- gamma-tantalum oxide nitride: G0W0 from r2SCAN quasi-particle gap from single-shot GW 3.50 eV; vs experiment: band gap 2.03 eV (powder, optical)